Calculated properties

crystal	symmetry	case	functional	remark	result	experimental value
Al$_3$P$_2$As	#9	-	LAK	doubtful: it includes the strain energy of another functional's geometry	energy relative to the ordered Imm2 structure -0.339 meV/atom	-
GeTe	-	two-dimensional (2D) nanosheet, +1% equibiaxial in-plane strain	DFT-PBEsol	without LO-TO splitting	highest Γ-point phonon frequency 198 cm-1	-
BaHg$_2$As$_2$	#139	-	DFT-PBEsol	-	frequency of the lowest Γ-point optical mode (negative values denote imaginary frequencies) 42.52 cm-1	-
tetragonal Sr₂RuSnO₆	I4/m, no. 87	under 2.5 GPa	optB88-vdW	-	calculated electronic band gap 0.0 eV	-
w-AlN	-	+1.6% biaxial strain in (10$\bar{1}$0), no Poisson relaxation	DFT (LDA)	-	average nearest-neighbour interatomic distance 1.887 angstrom; shortest Al–neighbor distance in the first coordination shell 1.887 angstrom; distance from aluminum to the furthest atom in its first coordination sphere 1.906 angstrom	-
WMo$_3$S$_4$Se$_4$	#156	-	HSE06@PBE	-	calculated electronic band gap 1.0 eV	-
GaSe	#194	+3% biaxial strain parallel to (11$\bar{2}$0)	rev-vdW-DF2	-	volume per atom 23 A^3/atom	unstrained GaSe (P-6m2): volume = 24.14 Å³/atom (diffraction)
BiSb	#216	-	PBE+D3(BJ)	-	volume per atom 44 A^3/atom	-
GeZn$_2$O$_3$	#186	-	PBE0@PBE	-	calculated E$_g$^dir 2.973 eV	-
Co$_4$Al$_3$Fe	#123	-	MACE-MPA-0 (machine-learned potential)	-	formation energy from the elements -0.4 eV atom⁻¹	-
CaSrSn2O6	P4/mmm	-	PET-OMAD-S (machine-learned potential)	-	frequency of the lowest Γ-point optical mode (negative values denote imaginary frequencies) -205.2 cm-1	-
RuCoPtSi$_6$	#44	+0.5% biaxial strain parallel to (100)	CHGNet 0.3.0 (machine-learned potential)	doubtful: it relaxed to a cell whose proportions differ from the given one's by over 8%	elastic strain energy 0.515 meV/atom; mean in-plane stress (negative in compression) 1.134 GPa	-